DFT results

* NaLiRaSnSe4 (I-4): DFT-PBEsol 50th-percentile optical transition energy 4.962 eV
* weberite-type La3NbO7 (Pnma), (100) biaxial strain, ε = -2.4%: DFT-r2SCAN V/N 14.7 Å³ per atom; vs experimental value: unstrained La3NbO7 (Pnma): volume = 14.94 Å³/atom (diffraction)
* monoclinic Tl4SSe (C2/m): r²SCAN+rVV10 average DOS within approximately ±0.2 eV of the Fermi level 0.061 states/eV per atom
* monoclinic Na2LaSbSe4 (P2/m): DFT-PBEsol harmonic mean of the directional hole effective masses 0.404 mₑ, shear modulus (VRH average) 21.45 GPa, isotropic Young's modulus in the Voigt–Reuss–Hill (VRH) scheme 54.06 GPa, ν (Hill average) 0.260, polycrystalline longitudinal sound velocity 3.687 km s⁻¹
* orthorhombic K2SnAs2 (Ibam), ε = +1.6% along [010], all other strain components zero: DFT-r2SCAN effective mass of electrons 0.19 mₑ
* rhombohedral Ba2CaRu3O9 (R-3m): DFT-PBEsol V/N 13.0 Å³ per atom
* tetragonal CdCu (P4/mmm): DFT-r2SCAN calculated band gap 0.00 eV
* HfZr2Ag3 (I4/mmm): PET-OMAD-S (machine-learned potential) (remark: without LO-TO splitting) highest Γ-point phonon frequency 197 1/cm
* monoclinic Cs2U2O7 (cesium diuranate) (C2/m), (001) biaxial strain, ε = +1.5%: DFT-r2SCAN V/N 20.2 Å³ per atom
* cubic Rh7Zn (Fm-3m): PET-OMat-S (machine-learned potential) shear modulus (VRH average) 119.2 GPa, isotropic Young's modulus in the Voigt–Reuss–Hill (VRH) scheme 304.3 GPa, elastic stiffness c11 334.5 GPa, elastic stiffness c12 172.9 GPa, elastic stiffness c44 154.7 GPa, ν (Hill average) 0.276
* hexagonal Sn2GeSi (P-6m2): DFT-HSE06 calculated smallest direct gap 0.426 eV
* tetragonal Ca4CuO5 (I4/m), cell parameters taken from Ca4AgO5: PBEsol+DMFT largest screened d-shell local moment in the paramagnetic phase 0.946 μ_B, instantaneous d-shell moment (maximum over sites) 0.975 μ_B
* rhombohedral Cu3Se2 (R32), (0001) biaxial strain, ε = +2.4%: DFT-r2SCAN out-of-plane strain normal to (0001) -2.765 %
* Fe4ZnGa3 (R-3m): DFT-HSE06 calculated band gap 0.00 eV
* rhombohedral MnCo2Al4 (R-3m): PBEsol+DMFT largest screened d-shell local moment in the paramagnetic phase 2.666 μ_B, instantaneous d-shell moment (maximum over sites) 2.984 μ_B
* CTe2 (Pbcn), at 1 GPa: rSCAN effective mass of electrons 0.53 mₑ
* post-perovskite magnesium metagermanate, (100) biaxial strain, ε = +2%: PET-OMAD-S (machine-learned potential) V/N 9.5 Å³ per atom; vs experimental value: unstrained MgGeO3 (C2/c): volume = 10.88 Å³/atom (293 K, diffraction)
* monoclinic Y3ScGa2Se6 (Cm): OFR2 average DOS within approximately ±0.4 eV of the Fermi level 0.482 states/eV per atom
* monoclinic SrTeO3 (strontium tellurite) (P21/c): DFT-PBEsol V/N 16.8 Å³ per atom; vs experimental value: SrTeO3 (C2): volume = 17.89 Å³/atom (295 K, diffraction)
* Zr2B3 (Cmcm), +2% uniaxial strain along [001]: DFT-r2SCAN longest center-to-vertex distance in the B coordination polyhedron 1.883 Å, mean ε_trans -0.292 %
* rhombohedral Hg5Se4Te (R3m), (0001) biaxial strain, ε = -1.5%: PET-MAD-S 1.6 (machine-learned potential) E_strain 3.228 meV per atom, mean biaxial stress (tension positive) -1.113 GPa
* trigonal P2Se3 (diphosphorus triselenide) (P-3m1): MACE-MPA-0+D3(BJ) (machine-learned potential) K_0 46 GPa
* tetragonal Cu2InMnSe4 (I-42m): DFT-r2SCAN calculated band gap 0.00 eV
* 4H-germanium: DFT-r2SCAN unit-cell parameter a 4.005 Å, c 13.15 Å, crystallographic density D_x 5.283 g/cm3, nearest-neighbor distance averaged over all atoms 2.453 Å, shortest bond length from Ge to its first coordination sphere 2.451 Å, longest center-to-vertex distance in the Ge coordination polyhedron 2.475 Å; vs experimental value: a = 3.99, c = 13.107 Å (4-layer polytype, powder X-ray diffraction refinement); Ge (diamond, Fd-3m): density = 5.36 g/cm³ (293 K)
* TiCr2NbO8 (C222), at 3 GPa: DFT-r2SCAN average DOS within approximately ±0.4 eV of the Fermi level 0.180 states/eV per atom, spin polarisation of the electronic states near the Fermi level 100 %, largest single-site spin moment (m_max) 2.473 μ_B
* A15 Ti3Pt, strained +1.5% in shear between [110] and [001]: DFT-r2SCAN nearest-neighbor distance averaged over all atoms 2.583 Å, shortest bond length from Ti to its first coordination sphere 2.513 Å, longest center-to-vertex distance in the Ti coordination polyhedron 3.094 Å
* cubic Pb7SnS8 (Fm-3m): evGW@r²SCAN (remark: doubtful: the gap is so narrow that the bands may be crossed or inverted) calculated band gap 0.09 eV
* Ba2Mg4GaSn3 (P-4m2): r²SCAN+rVV10 average DOS within approximately ±0.2 eV of the Fermi level 0.359 states/eV per atom
* monoclinic GeS (germanium monosulfide) (P21/m): M06-2X calculated band gap 2.25 eV; vs experimental value: GeS (Pnma): band gap = 1.77 eV (298 K)
* Nb2MoSe6 (C2/m): rVV10 V/N 22.6 Å³ per atom
* monoclinic C6H3Cl3 (C2/c), (001) biaxial strain, ε = -1.6%: GW (G0W0@r²SCAN) calculated band gap 6.33 eV
* Ba3ZrTi2O9 (Amm2), at 12 GPa: DFT-PBEsol effective mass of electrons 0.57 mₑ